PBE run on Fe3Co (P4/mmm) finished: lattice parameter a = 4.036 angstrom, unit-cell edge length c = 2.841 angstrom
PBE run on Ga3InP4 (Cm) finished: lattice parameter a = 6.876 angstrom, lattice parameter b = 3.972 angstrom, unit-cell edge length c = 13.21 angstrom, D_calc = 4.186 g cm⁻³, average nearest-neighbor distance = 2.401 angstrom, average distance from In to its 4 nearest neighbors = 2.518 angstrom
PBEsol run on Zr4Nb2C3N3 (P-3m1) finished: lattice parameter a = 3.211 angstrom, unit-cell edge length c = 15.75 angstrom
PBEsol run on PtCoO2 (R-3m, no. 166) finished: lattice parameter a = 2.808 angstrom, unit-cell edge length c = 17.73 angstrom; vs measured: a = 2.823, c = 17.808 Å (delafossite, hexagonal setting, powder XRD)
PBE run on TiWCN (P3m1), Ta substituting for W, 25% Ta finished: lattice parameter a = 2.935 angstrom, unit-cell edge length c = 5.605 angstrom, doped-site bond distance d_avg, averaged over the 6 nearest neighbours = 2.205 angstrom, relative change in mean atomic volume = 1.149 %
PBE run on In2CTe (R3m, no. 160) finished: lattice parameter a = 4.000 angstrom, unit-cell edge length c = 22.04 angstrom, D_calc = 6.023 g cm⁻³, average nearest-neighbor distance = 2.388 angstrom, shortest interatomic distance d_min = 2.196 angstrom
PBE run on MgScGaO4 (R3m, no. 160) finished: lattice parameter a = 3.333 angstrom, unit-cell edge length c = 25.33 angstrom, D_calc = 4.149 g cm⁻³, average nearest-neighbor distance = 1.991 angstrom, shortest interatomic distance d_min = 1.925 angstrom
PBE run on Li2MnCoAs2 (P-4m2) (remark: doubtful) finished: lattice parameter a = 3.817 angstrom, unit-cell edge length c = 6.254 angstrom, D_calc = 5.059 g cm⁻³, average nearest-neighbor distance = 2.502 angstrom, shortest interatomic distance d_min = 2.409 angstrom
PBEsol run on bcc indium, substitutional Ag atom, 1 of 32 replaced finished: lattice parameter a = 3.709 angstrom, doped-site bond distance d_avg, averaged over the 8 nearest neighbours = 3.030 angstrom, relative change in mean atomic volume = -1.238 %
PBEsol run on HfSnSi2O8 (I-4m2, no. 119) finished: lattice parameter a = 6.552 angstrom, unit-cell edge length c = 6.012 angstrom
LDA run on ordered ZrGeSe0.5S0.5 (P4mm, no. 99) finished: lattice parameter a = 3.612 angstrom, unit-cell edge length c = 8.065 angstrom
r2SCAN run on Hf9Si9C16P2 (R3m), far pair finished: lattice parameter a = 10.22 angstrom, unit-cell edge length c = 16.57 angstrom, shortest P–P distance = 5.497 angstrom
PBEsol run on SrSi2 (P4332), Sb substituting for Si, 1 in 16 finished: lattice parameter a = 6.558 angstrom, doped-site bond distance d_avg, averaged over the 3 nearest neighbours = 2.661 angstrom, relative change in mean atomic volume = 3.203 %
PBEsol run on ordered Ba0.5Sr0.5TiO3 (I4mm, no. 107), substitutional N on the O site (site 2 of 2), N doping level: 8.33% finished: lattice parameter a = 5.555 angstrom, unit-cell edge length c = 7.972 angstrom, doped-site bond distance d_avg, averaged over the 2 nearest neighbours = 2.012 angstrom, relative change in mean atomic volume = 0.674 %
PBEsol run on In2GaAs2Sb (P3m1, no. 156), substitutional Hg on the Ga site, 1 of 4 replaced finished: lattice parameter a = 4.295 angstrom, unit-cell edge length c = 10.75 angstrom, doped-site bond distance d_avg, averaged over the 4 nearest neighbours = 2.647 angstrom, relative change in mean atomic volume = 0.861 %
r2SCAN run on CaIn2Si2 (P4mm), Mg substituting for In, 12.5% Mg finished: lattice parameter a = 4.341 angstrom, unit-cell edge length c = 7.309 angstrom, doped-site bond distance d_avg, averaged over the 10 nearest neighbours = 2.996 angstrom, relative change in mean atomic volume = -1.135 %
PBEsol run on perovskite barium tin oxide, substitutional Y on the Ba site, 1 of 7 replaced finished: lattice parameter a = 4.141 angstrom, doped-site bond distance d_avg, averaged over the 12 nearest neighbours = 2.770 angstrom, relative change in mean atomic volume = 1.156 %
PBEsol run on HfVSe4 (P21/c, no. 14) finished: lattice parameter a = 6.680 angstrom, lattice parameter b = 6.421 angstrom, unit-cell edge length c = 6.598 angstrom, D_calc = 7.079 g cm⁻³, average nearest-neighbor distance = 2.490 angstrom, conventional unit cell angle β = 115.3 deg
PBE run on ordered PtGe0.25Si0.75 (Pm, no. 6), substitutional In on the Si site (site 3 of 3), In doping level: 16.7% finished: lattice parameter a = 5.757 angstrom, lattice parameter b = 3.678 angstrom, unit-cell edge length c = 6.166 angstrom, doped-site bond distance d_avg, averaged over the 8 nearest neighbours = 2.786 angstrom, relative change in mean atomic volume = 3.570 %
PBEsol run on InN (F-43m), Ge substituting for In, 1 in 16 finished: lattice parameter a = 4.962 angstrom, doped-site bond distance d_avg, averaged over the 4 nearest neighbours = 1.912 angstrom, relative change in mean atomic volume = -1.645 %
PBEsol run on PtNiGeSi (Pmc21, no. 26) finished: lattice parameter a = 3.516 angstrom, lattice parameter b = 5.894 angstrom, unit-cell edge length c = 5.414 angstrom, D_calc = 10.49 g cm⁻³, average nearest-neighbor distance = 2.342 angstrom, shortest interatomic distance d_min = 2.331 angstrom
PBE+D3(BJ) run on Se (selenium) (P3121, no. 152), substitutional I atom, 1 of 27 replaced finished: lattice parameter a = 4.062 angstrom, unit-cell edge length c = 5.239 angstrom, doped-site bond distance d_avg, averaged over the 2 nearest neighbours = 2.819 angstrom, relative change in mean atomic volume = 1.797 %
PBE run on wurtzite zinc(II) oxide, substitutional Ga on the Zn site, Ga doping level: 25% finished: lattice parameter a = 3.326 angstrom, unit-cell edge length c = 5.359 angstrom, doped-site bond distance d_avg, averaged over the 4 nearest neighbours = 2.003 angstrom, relative change in mean atomic volume = 3.406 %
PBEsol run on ordered In0.5Al0.5P0.5Sb0.5 (R3m, no. 160) finished: lattice parameter a = 4.212 angstrom, unit-cell edge length c = 21.07 angstrom, D_calc = 4.534 g cm⁻³, average nearest-neighbor distance = 2.553 angstrom, shortest interatomic distance d_min = 2.509 angstrom
r2SCAN run on ThOSe (thorium oxyselenide) (P4/nmm, no. 129) finished: lattice parameter a = 4.039 angstrom, unit-cell edge length c = 7.069 angstrom; vs measured: a = 4.038, c = 7.03 Å (PbFCl type)
PBE run on ordered NaReAs0.5P0.5 (P4mm, no. 99), at a (001) biaxial strain of +3% finished: lattice parameter a = 4.085 angstrom, unit-cell edge length c = 7.032 angstrom
r2SCAN run on ilmenite-type MnNiO3 (R-3) finished: lattice parameter a = 4.880 angstrom, unit-cell edge length c = 13.52 angstrom; vs measured: a = 4.905 Å (ilmenite, 298 K)
PBE run on η-AuSn4 (Ccce, no. 68) finished: lattice parameter a = 6.597 angstrom, lattice parameter b = 11.97 angstrom, unit-cell edge length c = 6.643 angstrom, D_calc = 8.505 g cm⁻³, average nearest-neighbor distance = 2.910 angstrom, shortest interatomic distance d_min = 2.910 angstrom; vs measured: a = 6.516 Å (298 K, Bond X-ray diffractometry, on the paper's own axes); AuSn4 (Aea2): density 8.931 g/cm³ (297.8 K, specific gravity of alloy at this composition)
PBEsol run on Rh2Al5 (P63/mmc, no. 194) finished: lattice parameter a = 7.880 angstrom, unit-cell edge length c = 7.828 angstrom; vs measured: a = 7.893, c = 7.854 Å (D8_11)
PBE run on YScAlN3 (Imm2, no. 44) finished: lattice parameter a = 3.167 angstrom, lattice parameter b = 4.681 angstrom, unit-cell edge length c = 9.526 angstrom, D_calc = 4.771 g cm⁻³, average nearest-neighbor distance = 2.168 angstrom, average distance from Y to its 6 nearest neighbors = 2.349 angstrom
PBE run on YInN2 (Imm2) finished: lattice parameter a = 4.849 angstrom, lattice parameter b = 4.852 angstrom, unit-cell edge length c = 19.04 angstrom
PBE+D3(BJ) run on ordered MoS1.75Se0.25 (Pm, no. 6), substitutional Bi on the Mo site (site 3 of 4), 1 of 8 replaced finished: lattice parameter a = 5.667 angstrom, lattice parameter b = 3.273 angstrom, unit-cell edge length c = 11.96 angstrom, doped-site bond distance d_avg, averaged over the 6 nearest neighbours = 2.626 angstrom, relative change in mean atomic volume = 5.001 %